{"compound": "coesite (silica)", "system": "silicon self-interstitial", "method": "r2SCAN with HSE06 band edges", "vertical emission energy for radiative hole capture by the 0 state [eV]": 2.49}
{"compound": "lanthanum disilicate (La2Si2O7)", "space_group": "P21/c", "method": "GW (G0W0 from r2SCAN)", "computed E_g (direct) [eV]": 7.30, "computed band gap including spin-orbit coupling [eV]": 7.18, "computed minimum vertical band gap in the presence of SOC [eV]": 7.30}
{"compound": "AgAsS", "space_group": "Pnma", "method": "GW (G0W0 from HSE06)", "computed energy band gap [eV]": 0.97}
{"compound": "BiHgI", "space_group": "C2/m", "method": "r2SCAN+rVV10", "magnitude of C_Q(Hg) [MHz]": 228, "Hg NQR frequency ν_NQR (highest line) [MHz]": 131}
{"compound": "Ca5P3", "space_group": "I4/mcm", "method": "r2SCAN+rVV10", "enthalpy of formation [eV atom⁻¹]": -1.23}
{"compound": "zinc-blende BP", "space_group": "F-43m", "system": "B vacancy", "method": "HSE06", "remark": "further charges may be stable", "(0/+) thermodynamic transition level above the valence band edge [eV]": 0.32, "(0/+) thermodynamic transition level below the conduction band edge [eV]": 1.64, "(-/0) thermodynamic transition level above the valence band edge [eV]": 0.84, "(-/0) thermodynamic transition level below the conduction band edge [eV]": 1.13, "(2-/-) thermodynamic transition level above the valence band edge [eV]": 1.70, "(2-/-) thermodynamic transition level below the conduction band edge [eV]": 0.26}
{"compound": "Ba6Rh2Pd", "space_group": "P-31m", "method": "r2SCAN", "atomisation energy per atom [eV atom⁻¹]": 3.30, "N(E_F) [per eV per atom]": 0.49, "Sommerfeld constant without mass enhancement [mJ/(mol K²)]": 10.44, "density ρ [g/cm^3]": 5.00}
{"compound": "Ni14PtZn", "space_group": "Amm2", "method": "r2SCAN + SOC", "orbital moment of Pt for c-axis magnetisation [μB]": 0.056, "orbital magnetic moment of platinum with spins along the a axis [μB]": 0.054}
{"compound": "Sc4Co3Ir", "space_group": "Pmmm", "system": "193Ir Mössbauer spectrum", "method": "r2SCAN", "ΔE_Q(Ir) [mm/s]": -1.12, "EFG tensor eigenvalue V_zz for Ir [×10²¹ V/m²]": -7.19, "quadrupole asymmetry parameter for iridium": 0.20}
{"compound": "KYBeF6", "space_group": "P21/m", "system": "at a temperature of 300 K", "method": "r2SCAN", "50% thermal conductivity accumulation frequency [cm-1]": 69}
{"compound": "SrAgAuIn", "space_group": "R3m", "system": "197Au Mössbauer spectrum", "method": "r2SCAN", "ΔE_Q(Au) [mm/s]": 2.66, "EFG tensor eigenvalue V_zz for Au [×10²¹ V/m²]": 25.1, "quadrupole asymmetry parameter for gold": 0.00}
{"compound": "Cr3MnB4", "space_group": "Pmm2", "method": "r2SCAN + SOC", "orbital moment of Mn with magnetisation in the [−0.13 0 1] direction [μB]": 0.009, "orbital moment of Mn with magnetisation in the [1 0 0.02] direction [μB]": 0.013}
{"compound": "antimony trifluoride (SbF3)", "space_group": "Ama2", "lab value": "a = 7.26, b = 7.46, c = 4.95 Å (diffraction, on the paper's own axes)", "method": "revTPSS", "lattice constant a [Å]": 7.048, "lattice parameter b [Å]": 7.782, "lattice constant c [Å]": 5.144}
{"compound": "Ca2NiPtO6", "space_group": "C2/m", "method": "r2SCAN", "asymptotic Curie temperature [K]": -108}
{"compound": "V2IrSi", "space_group": "Immm", "method": "r2SCAN", "magnitude of C_Q(Ir) [MHz]": 719, "Ir NQR frequency ν_NQR (highest line) [MHz]": 363, "EFG tensor eigenvalue V_zz for Si [×10²¹ V/m²]": 1.75}
{"compound": "Ti3Ir2Ga", "space_group": "P4/mmm", "system": "193Ir Mössbauer spectrum", "method": "r2SCAN", "ΔE_Q(Ir) [mm/s]": 1.11, "EFG tensor eigenvalue V_zz for Ir [×10²¹ V/m²]": 7.20, "quadrupole asymmetry parameter for iridium": 0.00}